1. Ta2SrO6 [P-31m]: HSEsol calculated least direct gap 6.07 eV, calculated band gap with spin-orbit coupling 6.03 eV, density 7.13 g/cm³, energy above competing phases 32 meV/atom; vs expt.: Ta2SrO6 (Pnma): band gap 4.4 eV (powder, diffuse-reflection absorption spectroscopy); Ta2SrO6 (orthorhombic, Pnma): band gap 4.4 eV
2. Cu4Si5S8 [I-4m2], (110)-oriented surface: r²SCAN ionization energy 5.32 eV
3. InTi2N MAX phase: r²SCAN shear modulus 97 GPa, Young's modulus 239 GPa
4. Sc2TeO6 [P42/mnm], temperature: 300: Boltzmann equation in r²SCAN mean lattice thermal conductivity in r2SCAN at 300 K 18.5 W/(m K), lattice thermal conductivity in its worst direction at 300 K by the Boltzmann equation in r2SCAN 18.23 W/(m K), ratio of the best direction's lattice thermal conductivity to the worst's at 300 K by the Boltzmann equation in r2SCAN 1.05, mean width of the phonons, as a share of their frequency, at 300 K by the Boltzmann equation in r2SCAN 1.17 %, share of the lattice thermal conductivity that is tunnelling between modes at 300 K by the Boltzmann equation in r2SCAN 2.39 %
5. Ti2LuB4C [R-3m], (01-18)-oriented surface: r²SCAN surface energy 2.49 J/m2
6. WCu3O6 [Pa-3], temperature: 300: r²SCAN+U share of the heat-carrying phonons' scattering that is by four-phonon collisions at 300 K by the Boltzmann equation in r2SCAN+U 21.2 %, free path beyond which half of the heat is carried at 300 K by the Boltzmann equation in r2SCAN+U 35.1 nm
7. Al2AgTlSi2O8 [R3]: r²SCAN net moment 0.00 μB/atom
8. 2H-MoTe2 [P63/mmc]: r²SCAN+rVV10 net moment 0.00 μB/atom
9. Cd4SiAs4 [P21]: r²SCAN+rVV10 net moment 0.00 μB/atom
10. PaCsO3 [Pm-3m]: HSE calculated band gap 4.78 eV
11. SiO2 [P-421m]: HSE calculated least direct gap 7.34 eV; vs expt.: SiO2 (P42/mnm): optical gap 8.75 eV (single crystal, 290 K, optical absorption threshold)
12. B6P [R-3m], temperature: 300, grain: 2: HSE lattice thermal conductivity in its best direction at 300 K by the Boltzmann equation in HSE06 229.00 W/(m K), mean lattice thermal conductivity with one isotope of each element at 300 K by the Boltzmann equation in HSE06 251.00 W/(m K), share of the heat-carrying phonons' scattering that is by four-phonon collisions at 300 K by the Boltzmann equation in HSE06 0.9 %, free path beyond which half of the heat is carried at 300 K by the Boltzmann equation in HSE06 600.6 nm, lattice thermal conductivity along a at 300 K by the Boltzmann equation in HSE06 229.00 W/(m K), lattice thermal conductivity along b at 300 K by the Boltzmann equation in HSE06 229.00 W/(m K); vs expt.: thermal conductivity 0.38 W/(cm K) (rhombohedral)
13. ordered Mg0.5Zn0.5O [P-4m2], (112)-oriented surface: r²SCAN surface energy 1.34 J/m2
14. NbSnBaRbO6 [F-43m]: r²SCAN net moment 0.00 μB/atom
15. Sc2TiB5 [Cmcm]: r²SCAN density 3.91 g/cm³, energy above competing phases 48 meV/atom, cohesive energy 6.34 eV/atom, states at Fermi level 0.31 per eV per atom
16. InRbSb4 [C2], (001)-oriented surface: r²SCAN+rVV10 surface energy 0.27 J/m2